Simulation summary

compound  symmetry  case  theory  volume [Å³ per atom]  experiment
LaZn2  Imma  under biaxial strain of -0.75% in the (010) plane  PET-MAD-S 1.6 (machine-learned potential)  21.8  unstrained LaZn2 (Imma): volume 23.00 Å³/atom (diffraction)